* trigonal SrBeSbH (P3m1, trigonal), [0001] axis strained by +3%, remaining dimensions unchanged: HSE lowest optical phonon at the zone centre (negative if imaginary) 113.7 cm⁻¹
* tetragonal AsTe3 (P4/mmm, tetragonal): N12 lowest optical phonon at the zone centre (negative if imaginary) -57.27 cm⁻¹
* monoclinic Y5InN6 (P2/m, monoclinic), under biaxial strain of +0.8% in the (010) plane: HSE lowest optical phonon at the zone centre (negative if imaginary) 82.00 cm⁻¹
* monoclinic VWGe4 (C2/m, monoclinic): PET-OMAD-S (machine-learned potential) lowest optical phonon at the zone centre (negative if imaginary) 134.2 cm⁻¹
* monoclinic Zn3PI3 (Pm, monoclinic): r²SCAN lowest optical phonon at the zone centre (negative if imaginary) 38.70 cm⁻¹, mean electronic relative permittivity 5.382, long-wavelength refractive index (mean over directions) 2.320
* rhombohedral Sc5Al2N7 (R-3m, rhombohedral), under biaxial strain of +1% in the (0001) plane: r²SCAN lowest optical phonon at the zone centre (negative if imaginary) 91.98 cm⁻¹, mean lattice thermal conductivity at 300 K 15.02 W/(m K), lattice thermal conductivity across the c axis at 300 K 14.76 W/(m K), lattice thermal conductivity along the c axis at 300 K 15.55 W/(m K), mean lattice thermal conductivity at 300 K with a single isotope of each element 15.02 W/(m K)
* SnHgSe2 (R3m): GGA-PBEsol lowest optical phonon at the zone centre (negative if imaginary) 50.00 cm⁻¹
* HfTiFe4 (F-43m): GAM (remark: doubtful) lowest optical phonon at the zone centre (negative if imaginary) 155.3 cm⁻¹
* NiAs-type BaO (P63/mmc), -1% biaxial strain in the (10-10) plane: GGA-PBEsol lowest optical phonon at the zone centre (negative if imaginary) 84.14 cm⁻¹, mean lattice thermal conductivity at 300 K 4.556 W/(m K), lattice thermal conductivity across the c axis at 300 K 4.264 W/(m K), lattice thermal conductivity along the c axis at 300 K 5.142 W/(m K), mean lattice thermal conductivity at 300 K with a single isotope of each element 4.568 W/(m K); vs experiment: unstrained BaO (Fm-3m): thermal conductivity 3 W/(m K) (300 K, experimental value quoted from Landolt-Börnstein)
* rhombohedral In6AlP4As3 (R3m, rhombohedral): PET-OMat-S (machine-learned potential) lowest optical phonon at the zone centre (negative if imaginary) 27.68 cm⁻¹
* tetragonal LuAu4 (I4/mmm, tetragonal): HSE lowest optical phonon at the zone centre (negative if imaginary) -37.77 cm⁻¹
* tetragonal MgTaCo2 (P4/mmm, tetragonal), under biaxial strain of -0.8% in the (001) plane: GGA-PBEsol lowest optical phonon at the zone centre (negative if imaginary) 149.1 cm⁻¹
* tetragonal Nb3Ni2 (I4/mmm, tetragonal): PET-OMat-S (machine-learned potential) lowest optical phonon at the zone centre (negative if imaginary) 93.29 cm⁻¹
* hexagonal Mg2LaHgP3 (P63/mmc, hexagonal), [11-20] axis strained by +2.4%, remaining dimensions unchanged: CHGNet 0.3.0 (machine-learned potential) lowest optical phonon at the zone centre (negative if imaginary) 20.43 cm⁻¹
* monoclinic Zn3PdAg (C2/c, monoclinic), at 5 GPa: PET-OMAD-S (machine-learned potential) lowest optical phonon at the zone centre (negative if imaginary) 48.80 cm⁻¹
* trigonal NaScTe2 (P-3m1, trigonal): PET-OMAD-S (machine-learned potential) lowest optical phonon at the zone centre (negative if imaginary) 92.09 cm⁻¹